Simulation summary

- LiFe2F6 (space group C2/m): GGA-PBE D_calc 3.60 g/cm3, ΔE vs. competing phases 43 meV atom⁻¹, E_coh 4.32 eV atom⁻¹
- NaTl2VSe4 (space group I-42m): HSE calculated smallest valence-to-conduction band separation at the same k-point 2.00 eV
- pseudowollastonite-type SrGeO3 (space group C2/c): r²SCAN mean atomic volume 16.0 Å³ per atom [experiment: volume = 15.91 Å³/atom (293 K, diffraction)]
- CsYCd2Te4 (space group P3m1): HSE calculated smallest valence-to-conduction band separation at the same k-point 2.03 eV
- In2GaAlO6 (space group P-6m2): r²SCAN net magnetic moment μ 0.00 μB/atom
- CrO3 (space group Ama2): GGA-PBE net magnetic moment μ 0.00 μB/atom
- CoGeF8 (space group P21/c): r2SCAN+U mean atomic volume 12.3 Å³ per atom
- NiTeO4 (space group P21/c), transition: Néel: r2SCAN+U fit to orders mean-field T_N from exchange constants fitted to magnetic orderings 65 K, Weiss temperature θ from a fit to spin-configuration energies -61 K, magnon band width W_mag (fit to spin configurations) 18 meV, magnon velocity vm by energy-mapping analysis 7.9 km s⁻¹
- Ba2CeZrO6 (space group C2/m): HSE calculated band gap Eg 4.24 eV
- TaNb3B4 (space group Pmm2): GGA-PBE net magnetic moment μ 0.00 μB/atom
- RbKMn2P2 (space group P4mm): r²SCAN D_calc 3.43 g/cm3, ΔE vs. competing phases -2 meV atom⁻¹, E_coh 3.15 eV atom⁻¹
- Sn3Se4 (space group I-43d): GGA-PBE mean atomic volume 24.9 Å³ per atom
- Rb2O (space group P21/c): DD-r2SCANH with spin-orbit coupling calculated band gap Eg 3.81 eV
- Cs4KCo2F12 (space group P4/mmm): r2SCAN+U heat of formation -2.65 eV atom⁻¹
- MnGaAl (space group P4/mmm): r²SCAN heat of formation -0.15 eV atom⁻¹
- Ba3Pb2O7 (space group I4/mmm): r²SCAN calculated smallest valence-to-conduction band separation at the same k-point 1.16 eV
- CeMg8Zn (space group C2/m): GGA-PBEsol log₁₀ T_Kondo (in K) 3.3, fraction of time with no 4f electrons on Ce within the Kondo model 27 %, mean 4f hybridization function Δ(E) between EF − 3 eV and EF 114 meV
- NaPbCl3 (space group Pnma): r2SCAN+rVV10 mean atomic volume 24.2 Å³ per atom
- Pt5AlP (space group P4/mmm): r²SCAN mean atomic volume 14.9 Å³ per atom
- Sr(OH)2 (space group P63mc): HSE calculated smallest valence-to-conduction band separation at the same k-point 5.44 eV
- K2HgS2 (space group Pbcm): r2SCAN+rVV10 calculated band gap Eg 2.49 eV
- RbSrBi (space group P-6m2): r²SCAN heat of formation -0.62 eV atom⁻¹
- CrO (space group I4/mmm): r²SCAN net magnetic moment μ 0.00 μB/atom
- KSi2BS6 (space group P1): HSE calculated band gap Eg 4.14 eV
- Ac4S3F2 (space group R-3m): r2SCAN+rVV10 D_calc 7.75 g/cm3, E_coh 5.74 eV atom⁻¹, DOS(EF) 0.439 per eV per atom
- Cs5LiSb2 (space group R-3m), non-spin-polarized: GGA-PBE mean atomic volume 48.4 Å³ per atom
- Cu4MgSe2S (space group R-3m): HSEsol heat of formation -0.54 eV atom⁻¹
- BiMnO(AsO4) (space group P-1): r2SCAN+U net magnetic moment μ 0.00 μB/atom
- Mn7O8 (space group Fm-3m): r2SCAN+rVV10 D_calc 5.16 g/cm3, ΔE vs. competing phases 53 meV atom⁻¹, E_coh 5.10 eV atom⁻¹
- SrBeCm2O5 (space group I4/mcm): HSE calculated smallest valence-to-conduction band separation at the same k-point 5.04 eV
- Ba2Mn2P2O (space group R-3m): r²SCAN mean atomic volume 22.3 Å³ per atom
- Hg3S2 (space group C2/c): HSE06+D3 calculated smallest valence-to-conduction band separation at the same k-point 1.64 eV, bandgap calculated with spin–orbit coupling (SOC) 1.11 eV, D_calc 9.35 g/cm3, ΔE vs. competing phases 30 meV atom⁻¹